First-principles data

Formula & Symmetry & Case & Method & Remark & Result & observed \\
\hline
monoclinic H2V2O5 & No. 12 & (100) surface plane, d_slab = 11.9 Å & DFT-HSE06 & - & largest spin moment on one atom 0.985 μB & - \\
tetragonal ordered TaW0.5Mo1.5N2 & No. 99 & - & MACE-MPA-0 (machine-learned potential) & - & shear modulus (Hill average) 90.88 GPa; Young's modulus (Hill average) 248.5 GPa; elastic constant C11 539.9 GPa; elastic constant C12 363.4 GPa; elastic constant C13 215.2 GPa; elastic constant C33 325.9 GPa & - \\
tetragonal cadmium difluoride (CdF2) & No. 136 & (110) surface plane, d_slab = 7.2 Å & DFT-HSE06 & - & calculated band gap 4.7 eV & bulk CdF2 (Fm-3m): band gap 7.8 eV (an indirect gap, at an unstated temperature) \\
orthorhombic Zn3TeS2 & No. 36 & - & DFT-HSE06 & - & volume 23 Å³ per atom & - \\
Ba2LaAg6 & - & (10-10) film, about 7 Å thick ({11-20} on the underlying hexagonal axes) & DFT-HSE06 & doubtful & density of states within about 0.2 eV of the Fermi level 0.592 states/eV per atom & - \\
tetragonal CoPt & No. 129 & (001) surface plane, d_slab = 14.4 Å & DFT-PBEsol & - & surface energy 2.0 J/m² & - \\
ordered GeS0.25Se0.75 & - & Te atom occupying a Se lattice site (Te_Se) (site 1 of 2) in a sheet, 16.7% Te-doped & HSEsol & - & calculated widest gap near the Fermi level 1.254 eV; calculated gap between filled and empty levels 1.254 eV & - \\
tetragonal ordered Nb2W0.5Mo2.5 & No. 123 & (110) surface plane, d_slab = 6.8 Å & DFT-PBEsol & - & work function 4.7 eV & - \\